Computed values

According to MACE-MPA-0 (machine-learned potential), MnRh2SO8 (space group #10) has a lowest q = 0 optical phonon frequency ν_opt (minus sign if imaginary) of 65.54 cm-1.
At the DFT-LDA level, Ti2Co (space group #139) (-1.2% uniaxial strain along [110]) shows a net spin moment of 0.00 Bohr magnetons per atom.
According to PET-OMat-S (machine-learned potential), Pt2B (space group #58) has a formation energy from the elements of -0.26 eV/atom.
According to HSE06 hybrid DFT, InGaAl5P7 (space group #160) has a calculated E_g (direct) of 2.377 eV, a Voigt–Reuss–Hill shear modulus of 48.84 GPa, a VRH Young's modulus of 123.3 GPa, a C11 of 160.2 GPa, a C12 of 53.96 GPa and a C13 of 44.64 GPa.
At the r2SCAN meta-GGA level, Au2ZnIn3 (space group #224) shows a compression modulus of 80 GPa.
According to DFT (PBEsol), Ru3AlCo3 (space group R3m) (-2.4% uniaxial strain along [0001]) (remark: not the ground state) has a calculated E_gap of 0.00 eV.
At the HSE06 hybrid DFT level, Ru5Co2 (space group C2/m) (spins parallel) shows a calculated E_gap of 0.00 eV.
According to HSE06 hybrid DFT, AlSb (aluminium antimonide) (space group #8) (remark: doubtful) has a D(E) averaged from about 0.2 eV below to about 0.2 eV above E_F of 0.262 states/eV per atom.
According to PET-OMAD-S (machine-learned potential), TaVSe5 (space group P-1) (remark: without LO-TO splitting) has a top zone-centre optical mode of 300 cm-1.
At the PET-OMat-S (machine-learned potential) level, Fe2Pt7 (space group P-62m) shows a compression modulus of 213 GPa.
According to DFT (PBEsol), ZnO (zinc(II) oxide) (space group #160) (-2% biaxial strain in the (10-10) plane) has a mean atomic volume of 11.6 Å^3/atom. As measured, unstrained ZnO (P63mc) has a volume of 11.80 Å³/atom (diffraction).
According to MS0, Pt2In (space group #194) (+1% biaxial strain in the (0001) plane) has a D(E) averaged from about 0.2 eV below to about 0.2 eV above E_F of 0.362 states/eV per atom, an E_strain of 4.552 meV/atom and an average in-plane stress (σ_xx + σ_yy)/2 (tensile > 0) of 4.295 GPa.
At the GLLB-SC level, Na2InBiI6 (space group #146) (-1% biaxial strain in the (0001) plane) shows an electron effective mass of 0.81 mₑ.
At the DFT-LDA level, Ta2MoS5Se (space group Cm) (+1.5% shear strain between [100] and [010]) shows a D(E) averaged from about 0.2 eV below to about 0.2 eV above E_F of 0.617 states/eV per atom.
According to r2SCAN meta-GGA, MnFe3PtNi3 (space group #44) (+1% biaxial strain in the (001) plane, other dimensions held) has a net spin moment of 1.92 Bohr magnetons per atom.
According to HSE06 hybrid DFT, Zr5Ru4In (space group #123) (+2.4% uniaxial strain along [100], other dimensions held) has an E_strain of 10.49 meV/atom and an applied uniaxial stress (σ > 0 for tension) of 7.500 GPa.
At the DFT-LDA level, PtTe2 (platinum ditelluride) (space group #62) (remark: doubtful: it includes the strain energy of another functional's geometry) shows a relative energy (octahedral 1T polymorph taken as zero) of 58.39 meV/atom.
At the SevenNet-0 (machine-learned potential) level, InTlH6 (space group #225) shows a mean atomic volume of 14.3 Å^3/atom.
According to MACE-MPA-0 (machine-learned potential), Sc3ZnO (space group #63) has a Voigt–Reuss–Hill shear modulus of 54.31 GPa, a VRH Young's modulus of 136.3 GPa, a Hill-averaged Poisson ratio of 0.255, a polycrystalline P-wave velocity of 6.227 km/s, an isotropic aggregate V_S of 3.571 km/s and a θ_D^el of 460.6 K.
At the rev-vdW-DF2 level, MgTeMoO6 (space group #18) (+2% biaxial strain in the (001) plane) shows a mean atomic volume of 13.6 Å^3/atom. Measurements on unstrained MgTeMoO6 (P21212) find a volume of 13.12 Å³/atom (296 K, diffraction).
At the DFT (PBEsol) level, MgC2 (magnesium dicarbide) (space group #136) (-0.75% biaxial strain in the (110) plane) shows a mean atomic volume of 12.4 Å^3/atom.
At the HSE06 hybrid DFT level, Sc3In3SnSe8 (space group R-3m) (at 1 GPa) shows a D(E) averaged from about 0.4 eV below to about 0.4 eV above E_F of 0.120 states/eV per atom.
According to HSE06 hybrid DFT, RuCo2NiGe2 (space group P3m1) (remark: doubtful) has a mean atomic volume of 12.7 Å^3/atom.
According to PBEsol+D3, ζ′-Au5Sn (+3% shear strain between [0001] and [1-100]) has a D(E) averaged from about 0.2 eV below to about 0.2 eV above E_F of 0.281 states/eV per atom.
At the r2SCAN meta-GGA level, n = 2 Ruddlesden–Popper Sr3Ti2O7 (-4.5% biaxial strain in the (110) plane, other dimensions held) shows a calculated E_gap of 2.42 eV. Experiment gives unstrained Sr3Ti2O7 (I4/mmm) a band gap of 3.22 eV (powder, photoelectrochemical photocurrent spectrum).
At the DFT (PBEsol) level, CoPt3Ni4 (space group #44) (+1% biaxial strain in the (100) plane) shows a lattice constant a of 3.543 Å, a length of lattice vector b of 3.746 Å, a lattice parameter c of 14.92 Å, a D_calc of 14.74 g cm⁻³, an avg. NN distance r_NN of 2.525 Å and a shortest Pt–neighbor distance in the first coordination shell of 2.527 Å.
According to r2SCAN meta-GGA, ordered Ga0.5Al0.5As (space group #26) has a mean atomic volume of 22.8 Å^3/atom.
At the SCAN0 level, zincblende Si0.5Sn0.5 (+1.5% biaxial strain in the (111) plane, other dimensions held) shows a calculated E_g (direct) of 1.972 eV, an E_strain of 6.593 meV/atom and an average in-plane stress (σ_xx + σ_yy)/2 (tensile > 0) of 2.562 GPa.
According to SevenNet-0 (machine-learned potential), Cr3NiSi4 (space group #146) has a formation energy from the elements of -0.41 eV/atom.
At the DFT (PBEsol) level, PdBr2 (palladium dibromide) (space group #205) shows a D_calc of 6.792 g cm⁻³, an avg. NN distance r_NN of 2.610 Å, a lattice constant a of 6.385 Å and an average distance from the Br site to its 3 nearest neighbors of 2.610 Å. When PdBr2 (P21/c) is measured, the density is 5.17 g/cm³ (289 K).
According to DFT-LDA, Ca2Au10AlGa (space group #115) (remark: doubtful: it includes the strain energy of another functional's geometry) has a formation energy from the elements of -0.47 eV/atom.
According to DFT (PBEsol), AlB2-type chromium diboride has a mean atomic volume of 7.4 Å^3/atom. Experimentally, CrB2 (P6/mmm) has a volume of 7.82 Å³/atom (diffraction).